1. hexagonal molybdenum phosphide MoP (space group P-6m2), pressurized to 8 GPa: WC density of states within about 0.2 eV of the Fermi energy 0.361 states/eV per atom, avg. Fermi velocity v<sub>F</sub> 6.591 10⁵ m/s
2. gamma-TiCu (space group P4/nmm), at 4.5 GPa: DFT-PBE density of states within about 0.2 eV of the Fermi energy 0.581 states/eV per atom, avg. Fermi velocity v<sub>F</sub> 3.917 10⁵ m/s
3. TiNi (space group P4/nmm): DFT-r2SCAN density of states within about 0.2 eV of the Fermi energy 1.178 states/eV per atom, avg. Fermi velocity v<sub>F</sub> 2.246 10⁵ m/s
4. AgIn (space group P-6m2): PBE+D3(BJ) density of states within about 0.2 eV of the Fermi energy 0.271 states/eV per atom, avg. Fermi velocity v<sub>F</sub> 11.72 10⁵ m/s, orientationally averaged unscreened plasma frequency 7.513 eV, ω<sub>p</sub> (basal plane) 7.574 eV, ħω_p,c 7.391 eV, mean ρ<sub>0</sub> × λ over crystal directions 11.27 10⁻¹⁶ Ω m²
5. B20 PtAl (space group P213): LAK density of states within about 0.2 eV of the Fermi energy 0.199 states/eV per atom
6. YCu (space group Pm-3m): AM05 density of states within about 0.2 eV of the Fermi energy 0.573 states/eV per atom, avg. Fermi velocity v<sub>F</sub> 5.898 10⁵ m/s
7. hexagonal YGa<sub>2</sub> intermetallic (space group P6/mmm), biaxial ε<sub>∥</sub> = -0.75%, (11-20) plane: DFT (LDA) (remark: doubtful: the average over energy may be far from the value at the Fermi level itself, and can even change the other way) density of states within about 0.2 eV of the Fermi energy 0.410 states/eV per atom
8. Na2ZnGe (space group F-43m): LDA (VWN) density of states within about 0.2 eV of the Fermi energy 0.088 states/eV per atom
9. tetragonal Cd<sub>2</sub>SnSSe<sub>2</sub> (space group I4mm), in the Pb<sub>2</sub>SnSSe<sub>2</sub> lattice: DFT-PBEsol density of states within about 0.2 eV of the Fermi energy 0.183 states/eV per atom
10. SnGe4C (space group I-4m2): LAK density of states within about 0.2 eV of the Fermi energy 0.122 states/eV per atom
11. CsCl-type RuAl: rev-vdW-DF2 density of states within about 0.2 eV of the Fermi energy 0.798 states/eV per atom, avg. Fermi velocity v<sub>F</sub> 5.538 10⁵ m/s, orientationally averaged unscreened plasma frequency 7.787 eV, mean ρ<sub>0</sub> × λ over crystal directions 5.578 10⁻¹⁶ Ω m²
12. CsCl-type PdMg (space group Pm-3m): SCAN density of states within about 0.2 eV of the Fermi energy 0.435 states/eV per atom, avg. Fermi velocity v<sub>F</sub> 8.009 10⁵ m/s
13. hcp Zn (space group P6<sub>3</sub>/mmc): DFT-PBE density of states within about 0.2 eV of the Fermi energy 0.204 states/eV per atom, avg. Fermi velocity v<sub>F</sub> 13.47 10⁵ m/s
14. tetragonal TiAg<sub>3</sub> intermetallic (space group P4/mmm): DFT-PBE density of states within about 0.2 eV of the Fermi energy 0.853 states/eV per atom, avg. Fermi velocity v<sub>F</sub> 3.628 10⁵ m/s
15. Cu, [111] axis strained uniaxially by +3%: DFT-r2SCAN density of states within about 0.2 eV of the Fermi energy 0.286 states/eV per atom, avg. Fermi velocity v<sub>F</sub> 11.38 10⁵ m/s, orientationally averaged unscreened plasma frequency 9.188 eV, ω<sub>p</sub> (basal plane) 9.207 eV, ħω_p,c 9.150 eV, mean ρ<sub>0</sub> × λ over crystal directions 6.665 10⁻¹⁶ Ω m²; vs experiment: unstrained Cu (Fm-3m): plasma energy 9.3 eV (bulk, Drude parameter), plasma energy 8.8 eV (Drude fit to optical data), plasma energy 8.4 eV (300 K, infrared Drude fit)
16. TiRe (space group Pm-3m): DFT-r2SCAN density of states within about 0.2 eV of the Fermi energy 0.774 states/eV per atom, avg. Fermi velocity v<sub>F</sub> 6.050 10⁵ m/s